Formula; Space group; System; measured; Functional; Remark; Highest phonon wavenumber at q = 0 (without LO–TO splitting) [cm⁻¹]
Mg2Zn3Al; R-3m; -; -; PET-OMAD-S (machine-learned potential); without LO-TO splitting; 353
Al2In2PAs3; C2/m; +3.6% equibiaxial strain in (001); -; CHGNet 0.3.0 (machine-learned potential); without LO-TO splitting; 254
weberite-type La3TaO7; -; -0.5% axial strain in the [100] direction; -; DFT (r2SCAN); without LO-TO splitting; 842
NbNi4Al5; P4/mmm; -; -; MACE-MPA-0 (machine-learned potential); without LO-TO splitting; 342
famatinite (Cu3SbS4); -; +0.8% equibiaxial strain in (100); Cu3SbS4 (I-42m): highest zone-centre phonon = 340 cm⁻¹ (nanostructure, micro-Raman); PET-MAD-S 1.6 (machine-learned potential); without LO-TO splitting; 314
Zn2Ge2P3As; C2; -; -; DFT-PBEsol; without LO-TO splitting; 377
Ag5In; P-62m; -; -; PET-OMAD-S (machine-learned potential); without LO-TO splitting; 168
HfTa3Rh4; Cm; -; -; DFT-PBEsol; without LO-TO splitting; 211